DFT results

## zinc-blende silicon carbide, -0.8% uniaxial strain along [110]
PBE0 results
calculated band gap: 3.11 eV
observed: unstrained SiC (3C, F-43m): band gap = 2.2 eV (bulk)

## ZnPb$_2$Te$_3$ (space group P-3m1)
GGA-PBEsol results
volume: 29.6 Å³/atom

## NbTiVN$_3$ (space group I4mm)
PW91 results
density of states within about 0.2 eV of the Fermi level: 0.629 states/eV per atom

## CuYO$_2$ (space group R-3m), on the lattice of LaCuO2
GGA-PBEsol results
calculated smallest direct gap: 2.399 eV

## AlGaInN$_3$ (space group P3m1), -0.8% biaxial strain in the (0001) plane
HSE06@PBE results
calculated smallest direct gap: 1.937 eV

## iridium dioxide (IrO$_2$) (space group P4$_2$/mnm), -2.25% biaxial strain in the (100) plane
GGA-PBEsol results
lattice constant c: 3.083 Å
density: 11.96 g/cm³
mean distance to the nearest neighbour: 1.950 Å
shortest distance from Ir to its first shell of neighbours: 1.950 Å
longest distance from Ir to its first shell of neighbours: 1.973 Å
strain normal to the (100) plane: 3.345 %
observed: unstrained IrO2 (P42/mnm): density = 11.7 g/cm³; unstrained IrO2 (rutile, P42/mnm): a = 4.49, c = 3.14 Å

## lithium metaarsenate (LiAsO$_3$) (space group R-3c)
SevenNet-l3i5+D3(BJ) (machine-learned potential) results
elastic constant C44: 19.61 GPa
Poisson's ratio (Hill average): 0.272
longitudinal speed of sound in a polycrystal: 4.363 km/s
transverse speed of sound in a polycrystal: 2.441 km/s
elastic Debye temperature: 365.7 K

## α-aluminum, +1% uniaxial strain along [001]
GGA-PBE results
density of states within about 0.2 eV of the Fermi level: 0.413 states/eV per atom
mean Fermi velocity: 14.39 10⁵ m/s
Drude plasma energy (mean over directions): 12.42 eV
Drude plasma energy (in the basal plane): 12.37 eV
Drude plasma energy (along c): 12.53 eV
resistivity times mean free path, ρλ (mean over directions): 5.072 10⁻¹⁶ Ω m²
observed: unstrained Al (Fm-3m): plasma energy = 14.76 eV (Drude parameter), plasma energy = 15 eV, product of resistivity and mean free path = 7.6 10⁻¹⁶ Ω m² (single crystal, by Fuchs' model, residual resistivity against thickness)

## α-lithia, at 4 GPa
GGA-PBEsol results
volume: 7.7 Å³/atom
observed: Li2O (Fm-3m) at ambient pressure: volume = 8.18 Å³/atom (diffraction)

## YScAlN3 (space group P3m1)
RPBE results
hole mass (harmonic mean over directions): 0.434 m_e

## niobium(IV) carbide (NbC) (space group P6$_3$/mmc)
GGA-PBEsol results
volume: 11.0 Å³/atom
observed: NbC (Fm-3m): volume = 11.16 Å³/atom (diffraction)

## TiPtSi (space group F-43m)
PET-OMat-S (machine-learned potential) results
mean lattice thermal conductivity at 300 K: 26.85 W/(m K)
mean lattice thermal conductivity at 300 K with a single isotope of each element: 28.10 W/(m K)

## wurtzite beryllia
GGA-PBEsol results
mean electron mass: 0.59 m_e

## CdLu (space group Pm-3m), on the lattice of LuZn
optB88-vdW results
density of states within about 0.2 eV of the Fermi level: 0.952 states/eV per atom
mean Fermi velocity: 3.519 10⁵ m/s

## B4 magnesium sulphide
GGA-PBEsol results
elastic constant C13: 43.79 GPa
elastic constant C33: 77.19 GPa
elastic constant C44: 17.67 GPa
Poisson's ratio (Hill average): 0.361
longitudinal speed of sound in a polycrystal: 6.256 km/s
transverse speed of sound in a polycrystal: 2.921 km/s

## zinc-blende ZnS (space group F-43m)
B3LYP results
calculated smallest direct gap: 3.626 eV
observed: band gap = 3.84 eV (β, zincblende)

## TiZr$_2$N$_3$ (space group P-3m1)
GGA-PBEsol results
lattice constant a: 3.147 Å
lattice constant c: 7.675 Å
density: 6.870 g/cm³
mean distance to the nearest neighbour: 2.206 Å

## alpha-boron
PET-MAD-S 1.6 (machine-learned potential) results
volume: 7.1 Å³/atom
observed: volume = 7.32 Å³/atom (diffraction)

## delta′-NbN (space group P63/mmc), +2% biaxial strain in the (0001) plane
GGA-PBE results
remark: without LO-TO splitting
top optical phonon: 623 cm-1

## half-Heusler zirconium nickel tin (space group F-43m)
GGA-PBE results
lowest optical phonon at the zone centre (negative if imaginary): 191.7 cm⁻¹

## CsCl-type cobalt aluminide, at 15 GPa
PW91 results
density of states within about 0.2 eV of the Fermi level: 0.385 states/eV per atom
mean Fermi velocity: 3.383 10⁵ m/s

## GaAlN2 (space group P4/mmm), +1.2% biaxial strain in the (001) plane
PBEsol+D3 results
energy relative to the unstrained cell: 3.418 meV/atom
mean in-plane stress, positive in tension: 5.046 GPa

## cubic lithium sulphide, +4.5% shear strain between [110] and [001]
SCAN results
remark: without LO-TO splitting
top optical phonon: 404 cm-1
observed: unstrained Li2S (Fm-3m): highest zone-centre phonon = 373 cm⁻¹ (powder, Raman spectroscopy)

## α-beryllium sulphate
r²SCAN results
elastic constant C33: 102.2 GPa
elastic constant C44: 38.40 GPa
Poisson's ratio (Hill average): 0.121
longitudinal speed of sound in a polycrystal: 5.817 km/s
transverse speed of sound in a polycrystal: 3.819 km/s
elastic Debye temperature: 549.8 K